| Formula | Space group | System | Theory | Mean atomic volume [Å³/atom] | observed |
|---|---|---|---|---|---|
| monoclinic palladium diarsenide | C2/c | - | PBEsol | 19.3 | PdAs2 (Pa-3): volume = 17.87 Å³/atom (diffraction) |
| tetragonal Mn2V | I4/mmm | - | revTPSS | 11.0 | - |
| orthorhombic Nb2Ta2AsN3 | Pmm2 | under biaxial strain of +1.6% in the (001) plane | BEEF-vdW | 12.9 | - |
| Ag2InSnSb2 | R3m | -1.5% uniaxial strain along [0001] | BEEF-vdW | 27.3 | - |
| tetragonal BiTl3Se4 | I4/mmm | - | HSEsol | 27.1 | - |
| tetragonal GaAg2SrGe | I4mm | - | HSE06 | 22.0 | - |
| CdSn2Se2Te | P3m1 | +3% biaxial strain in the (0001) plane | PBEsol | 27.1 | - |
| tetragonal Hg4CdSSe4 | I-4m2 | - | PET-OMAD-S (machine-learned potential) | 28.0 | - |
| trigonal Pb2SiGe3 | P3m1 | - | HSE03 | 28.2 | - |
| monoclinic WNb3Ta2 | Cm | - | PBEsol | 17.2 | - |
| tetragonal Au5GeSb | P4/mmm | - | PBEsol | 19.0 | - |
| CaRh2TlPb | I4mm | at 5 GPa | HSE06 | 21.6 | - |
| trigonal CaAl2SiSn | P3m1 | - | HSE06 | 23.6 | - |
| hexagonal Al3PtZr3Si2 | P-62m | - | HSE06 | 16.9 | - |
| AuCd-type IrMo | - | - | SOGGA11 | 14.8 | volume = 14.64 Å³/atom (diffraction) |
| ScHfAl4 | F-43m | - | MS1 | 17.6 | - |
| orthorhombic SiSn | Imm2 | - | GFN1-xTB (tight binding) | 28.7 | - |
| trigonal InGeTe3 | P-31m | - | BEEF-vdW | 34.8 | - |
| stannite ZnCu2GeTe4 | - | uniaxial strain ∥ [100]: +1.5% | HSE06 | 27.6 | - |
| rhombohedral PtRu3La2 | R-3m | - | PBEsol | 18.5 | - |
| monoclinic Sr2SbSnBi | P21/m | - | PET-MAD-S 1.6 (machine-learned potential) | 37.5 | - |
| scheelite-type silver periodate | - | - | PET-OMat-S (machine-learned potential) | 15.0 | volume = 14.51 Å³/atom (diffraction) |
| tetragonal PdLaSi | I41md | uniaxial strain ∥ [110]: +2.25% | PBEsol | 21.9 | - |
| InAl2BSb4 | P3m1 | - | TM | 27.3 | - |